Simulation summary

AlF₄K in #119 by DFT-PBEsol → V/N 14.9 Å³/atom [expt.: AlF4K (P4/mbm): volume 13.06 Å³/atom (diffraction)]
FeNiRuSi₆ in #44 by DFT-PBEsol → V/N 13.3 Å³/atom
Cu in #225 by DFT-PBEsol → V/N 11.3 Å³/atom [expt.: volume 11.79 Å³/atom (293 K, diffraction)]
Pb₃Si₃Sn₂ in #160, (0001) in-plane biaxial strain of +1% by DFT-PBE → V/N 32.9 Å³/atom
Ba₄KOSb₃ in #140 by DFT-r2SCAN → V/N 36.7 Å³/atom
PbS₇Zn₆ in #160 by DFT-PBE → V/N 21.9 Å³/atom
sudburyite (PdSb) in #194, P63/mmc before relaxation by PET-OMat-S (machine-learned potential) → V/N 21.1 Å³/atom [expt.: volume 20.10 Å³/atom (diffraction)]
coloradoite (HgTe), 4 GPa by DFT-PBE → V/N 33.5 Å³/atom [expt.: HgTe (F-43m) at ambient pressure: volume 33.50 Å³/atom (diffraction)]
cubic perovskite O₃PbSn by PBEsol+U+SOC → V/N 13.5 Å³/atom [expt.: O3PbSn (Fd-3m): volume 15.39 Å³/atom (diffraction)]
ordered Sc₀.₂₅Ga₀.₇₅N in #187, 3 GPa by DFT-PBE → V/N 11.7 Å³/atom
ordered CdS₀.₅Se₀.₅ in #8, Cm atomic arrangement with 44% mixed pairs by revPBE+D3(BJ) → V/N 26.8 Å³/atom
Co4NiSi10 in C2/m, -1.6% uniaxial strain along [001] by PET-OMat-S (machine-learned potential) → V/N 12.8 Å³/atom